With PBEsol, we obtain for strontium titanium oxide (SrTiO3) [Pm-3m] (on the lattice of SrHfO3) an isotropic Poisson ratio (VRH) of 0.169, an isotropic aggregate VP of 6.481 km/s, an aggregate shear-wave velocity VS of 4.089 km/s and a θD from elastic constants of 559.8 K. When SrTiO3 (perovskite, Pm-3m) is measured, the transverse speed of sound is 4.77 km/s (isotropic aggregate). When unstrained SrTiO3 (perovskite structure, Pm-3m) is measured, the longitudinal speed of sound is 8.03 km/s (polycrystal). When unstrained SrTiO3 (perovskite, cubic, Pm-3m) is measured, the Poisson's ratio is 0.226 (298 K, Hill average of single-crystal constants, ultrasonic pulse) and the Debye temperature is 689.6 K (298 K, from elastic constants, Hill average of single-crystal constants, ultrasonic pulse).
Calculations on Ga3InN4 [P-43m] with PBEsol yield an isotropic Poisson ratio (VRH) of 0.282, a hardness (Vickers, empirical estimate) of 13.21 GPa, an isotropic aggregate VP of 6.708 km/s, an aggregate shear-wave velocity VS of 3.697 km/s and a θD from elastic constants of 531.1 K.
Calculations on LuIn3 [Pm-3m] with PBE yield an isotropic Poisson ratio (VRH) of 0.315, an isotropic aggregate VP of 3.162 km/s, an aggregate shear-wave velocity VS of 1.645 km/s and a θD from elastic constants of 188.7 K. When LuIn3 (Pm-3m) is measured, the Debye temperature is 151 K (single crystal, Grüneisen-Bloch fit to resistivity).
With PBEsol, we obtain for t-hafnium dioxide (remark: doubtful) an isotropic Poisson ratio (VRH) of 0.333. Experiment gives HfO2 (phase not stated) a Poisson's ratio of 0.2.
With r²SCAN+D3(BJ), we obtain for B1 silver(I) chloride an isotropic Poisson ratio (VRH) of 0.428, an isotropic aggregate VP of 3.420 km/s, an aggregate shear-wave velocity VS of 1.211 km/s and a θD from elastic constants of 149.0 K. When it is measured, the Poisson's ratio is 0.413 (rock salt, 300 K, Hill average of single-crystal constants, ultrasonic pulse), the longitudinal speed of sound is 3.132 km/s (rock salt, 293 K, Hill average of single-crystal constants, ultrasonic pulse), the transverse speed of sound is 1.206 km/s (rock salt, 300 K, Hill average of single-crystal constants, ultrasonic pulse) and the Debye temperature is 180 K (calorimetric, fit at T near theta/2).
With r2SCAN, we obtain for the indium aluminum oxide InAlO3 [Pm-3m] an isotropic Poisson ratio (VRH) of 0.286, an isotropic aggregate VP of 7.315 km/s, an aggregate shear-wave velocity VS of 4.002 km/s and a θD from elastic constants of 619.8 K.
With PBEsol, we obtain for antifluorite Mg2Sn [Fm-3m] an isotropic Poisson ratio (VRH) of 0.231, an isotropic aggregate VP of 4.768 km/s, an aggregate shear-wave velocity VS of 2.820 km/s and a θD from elastic constants of 315.8 K. In the lab, Mg2Sn (Fm-3m) shows a Debye temperature of 340 K (from elastic constants, from measured elastic constants).
With PBEsol, we obtain for Ca3AsBr3 [Pm-3m] an isotropic Poisson ratio (VRH) of 0.235, an isotropic aggregate VP of 4.429 km/s, an aggregate shear-wave velocity VS of 2.607 km/s and a θD from elastic constants of 280.7 K.
With PBEsol, we obtain for CsRbAu2 [Fm-3m] an isotropic Poisson ratio (VRH) of 0.311, an isotropic aggregate VP of 1.896 km/s, an aggregate shear-wave velocity VS of 0.993 km/s and a θD from elastic constants of 104.2 K.
With PBE+D3(BJ), we obtain for zinc-blende indium(III) phosphide [F-43m] an isotropic Poisson ratio (VRH) of 0.292, a hardness (Vickers, empirical estimate) of 4.744 GPa, an isotropic aggregate VP of 4.757 km/s, an aggregate shear-wave velocity VS of 2.576 km/s and a θD from elastic constants of 290.5 K. Experiment gives it a Poisson's ratio of 0.292 (isotropic average of measured elastic constants), a microindentation hardness of 4.1 GPa, a longitudinal speed of sound of 5.13 km/s, a transverse speed of sound of 3.1 km/s (zincblende, 300 K) and a Debye temperature of 321 K (zincblende, 0 K).
With PBEsol, we obtain for L12 Au3Cu an isotropic Poisson ratio (VRH) of 0.401, an isotropic aggregate VP of 3.587 km/s, an aggregate shear-wave velocity VS of 1.459 km/s and a θD from elastic constants of 195.3 K.
With PBEsol, we obtain for Cs2SnBr6 [Fm-3m] (on the lattice of Cs2SnI6) (remark: doubtful) an isotropic Poisson ratio (VRH) of 0.288.
Calculations on CsCl-type cobalt aluminide (on the lattice of CoFe) with PBE yield an isotropic Poisson ratio (VRH) of 0.240, an isotropic aggregate VP of 7.452 km/s, an aggregate shear-wave velocity VS of 4.359 km/s and a θD from elastic constants of 638.1 K. In experiments on unstrained CoAl (Pm-3m), the Debye temperature is 630 K (calorimetric, adiabatic low-temperature calorimetry).
Calculations on Ga3BAs4 [P-43m] with PBEsol+D3 yield an isotropic Poisson ratio (VRH) of 0.240, a hardness (Vickers, empirical estimate) of 7.794 GPa, an isotropic aggregate VP of 5.308 km/s, an aggregate shear-wave velocity VS of 3.103 km/s and a θD from elastic constants of 376.7 K.
With PBE, we obtain for intermetallic TaMnCoAl [F-43m] an isotropic Poisson ratio (VRH) of 0.256, an isotropic aggregate VP of 6.067 km/s, an aggregate shear-wave velocity VS of 3.473 km/s and a θD from elastic constants of 487.4 K.
Calculations on intermetallic LiCdBi [F-43m] (on the lattice of LiMgBi) with vdW-DF-cx yield an isotropic Poisson ratio (VRH) of 0.336, an isotropic aggregate VP of 2.874 km/s, an aggregate shear-wave velocity VS of 1.428 km/s and a θD from elastic constants of 160.1 K.
Calculations on cubic RbPbBr3 [Pm-3m] with LDA yield an isotropic Poisson ratio (VRH) of 0.333, an isotropic aggregate VP of 2.814 km/s, an aggregate shear-wave velocity VS of 1.407 km/s and a θD from elastic constants of 139.6 K.
With PBEsol, we obtain for NaCl-type barium telluride an isotropic Poisson ratio (VRH) of 0.266, an isotropic aggregate VP of 3.259 km/s, an aggregate shear-wave velocity VS of 1.841 km/s and a θD from elastic constants of 175.7 K.
With PBEsol, we obtain for the rubidium tantalum niobium oxide Rb2TaNbO6 [Fm-3m] an isotropic Poisson ratio (VRH) of 0.230, an isotropic aggregate VP of 7.276 km/s, an aggregate shear-wave velocity VS of 4.308 km/s and a θD from elastic constants of 603.2 K.
With r2SCAN, we obtain for intermetallic La3Sn [Pm-3m] an isotropic Poisson ratio (VRH) of 0.275, an isotropic aggregate VP of 3.339 km/s, an aggregate shear-wave velocity VS of 1.861 km/s and a θD from elastic constants of 194.1 K.
Calculations on Cs2ReCl6 [Fm-3m] with r2SCAN yield an isotropic Poisson ratio (VRH) of 0.269, an isotropic aggregate VP of 2.338 km/s, an aggregate shear-wave velocity VS of 1.315 km/s and a θD from elastic constants of 138.9 K.
With r2SCAN, we obtain for Hf4CN3 [Pm-3m] (at 7.5 GPa) an isotropic Poisson ratio (VRH) of 0.231, an isotropic aggregate VP of 6.429 km/s, an aggregate shear-wave velocity VS of 3.804 km/s and a θD from elastic constants of 555.8 K.
With PBE+D3, we obtain for BN [F-43m] an isotropic Poisson ratio (VRH) of 0.117, a hardness (Vickers, empirical estimate) of 58.84 GPa, an isotropic aggregate VP of 16.06 km/s, an aggregate shear-wave velocity VS of 10.57 km/s and a θD from elastic constants of 1906 K. When BN (F-43m) is measured, the Poisson's ratio is 0.15 (cubic), the Vickers hardness is 47 GPa (cubic), the longitudinal speed of sound is 16420 m/s (zincblende, orientational average, from measured elastic moduli), the transverse speed of sound is 10780 m/s (zincblende, orientational average, from measured elastic moduli) and the Debye temperature is 1700 K (zincblende).
Calculations on half-Heusler ScPdSb with r2SCAN yield an isotropic Poisson ratio (VRH) of 0.299, an isotropic aggregate VP of 4.972 km/s, an aggregate shear-wave velocity VS of 2.664 km/s and a θD from elastic constants of 319.5 K.
With PBEsol+D3(BJ), we obtain for cubic cesium tin tribromide an isotropic Poisson ratio (VRH) of 0.318, an isotropic aggregate VP of 2.859 km/s, an aggregate shear-wave velocity VS of 1.478 km/s and a θD from elastic constants of 147.7 K.
Calculations on Mg4SnSiO8 [F-43m] with PBEsol yield an isotropic Poisson ratio (VRH) of 0.283, an isotropic aggregate VP of 7.905 km/s, an aggregate shear-wave velocity VS of 4.351 km/s and a θD from elastic constants of 660.9 K.
Calculations on Sr3NP [Pm-3m] with PBEsol yield an isotropic Poisson ratio (VRH) of 0.186, an isotropic aggregate VP of 5.221 km/s, an aggregate shear-wave velocity VS of 3.242 km/s and a θD from elastic constants of 362.8 K.
With r2SCAN, we obtain for Ge2SiN4 [Fd-3m] an isotropic Poisson ratio (VRH) of 0.192, a hardness (Vickers, empirical estimate) of 32.20 GPa, an isotropic aggregate VP of 9.811 km/s, an aggregate shear-wave velocity VS of 6.056 km/s and a θD from elastic constants of 943.8 K.
With LDA, we obtain for GeTiO3 [Pm-3m] an isotropic Poisson ratio (VRH) of 0.307, an isotropic aggregate VP of 8.143 km/s, an aggregate shear-wave velocity VS of 4.296 km/s and a θD from elastic constants of 641.7 K.
With PBEsol, we obtain for zinc aluminate spinel an isotropic Poisson ratio (VRH) of 0.281, an isotropic aggregate VP of 8.602 km/s, an aggregate shear-wave velocity VS of 4.749 km/s and a θD from elastic constants of 745.0 K.
Calculations on aluminum nitride (AlN) [F-43m] with rev-vdW-DF2 yield an isotropic Poisson ratio (VRH) of 0.246, a hardness (Vickers, empirical estimate) of 18.23 GPa, an isotropic aggregate VP of 10.58 km/s, an aggregate shear-wave velocity VS of 6.139 km/s and a θD from elastic constants of 922.5 K. As measured, AlN (P63mc) has a Poisson's ratio of 0.24 (ceramic), a Knoop hardness of 1230 kgf/mm², or 12.06 GPa (100 g load), a longitudinal speed of sound of 10400 m/s (single crystal, thickness extensional mode) and a transverse speed of sound of 6360 m/s. As measured, AlN (wurtzite, P63mc) has a Debye temperature of 1150 K.
Calculations on CsCl-type thallous bromide with PBEsol yield an isotropic Poisson ratio (VRH) of 0.321, an isotropic aggregate VP of 2.315 km/s, an aggregate shear-wave velocity VS of 1.189 km/s and a θD from elastic constants of 127.8 K. In experiments on it, the Poisson's ratio is 0.32, the longitudinal speed of sound is 2.142 km/s (CsCl type, single crystal, 298 K, Hill average of single-crystal constants, ultrasonic pulse), the transverse speed of sound is 1.096 km/s (CsCl type, single crystal, 298 K, Hill average of single-crystal constants, ultrasonic pulse) and the Debye temperature is 116 K (cubic, single crystal).